NaCoO2 (sodium cobalt oxide) in R3m was studied in DFT (PBE), where its calculated energy band gap equals 0.9 eV. tetragonal perovskite lead titanate was studied in GW (G0W0 from LDA), where its calculated energy band gap equals 3.2 eV. A 2D sheet of Hf3S2Te3Se was studied in hybrid DFT (HSE06) (remark: doubtful: the step to a band edge, which was taken from another method's bands, may not hold here), where its calculated energy band gap equals 0.5 eV. Cu2S (copper(I) sulfide) in Pn-3m was studied in DFT (PBEsol), where its calculated energy band gap equals 1.4 eV. Measurements on Cu2S (phase not stated) find a band gap of 1.2 eV (0 K). Within r2SCAN0, AgAuTe in Cmcm (remark: doubtful: the k-points may have missed a band edge, or a crossing of bands) is found to have a calculated energy band gap of 0.5 eV. Within DFT (r2SCAN), Lu2Si2O7 in C2/m (+2% biaxial strain in the (010) plane) is found to have a calculated energy band gap of 5.2 eV. Measurements on unstrained Lu2Si2O7 (C2/m) find an optical gap of 7.15 eV (10 K, exciton peak in synchrotron VUV luminescence excitation). Within DFT (PBE), ScSr2TaO6 in Pmm2 (+1.5% uniaxial deformation along [100], cell otherwise fixed) is found to have a calculated energy band gap of 1.5 eV. Within GW (G0W0 from PBE), GeSi2 in P-3m1 (under uniaxial strain of +2.4% in the [1-100] direction) is found to have a calculated energy band gap of 0.8 eV. HfZrO4 in Pc was studied in PBE0@PBE, where its calculated energy band gap equals 6.7 eV. Sc3GaO6 in R3 (in the In3GaO6 lattice) was studied in DFT (r2SCAN), where its calculated energy band gap equals 4.4 eV. Nb2WMo2 in R-3m (biaxially strained by -3% in the (0001) plane) was studied in DFT (LDA), where its calculated energy band gap equals 0.0 eV. Within HSE03, Al2InN3 in Immm is found to have a calculated energy band gap of 3.6 eV.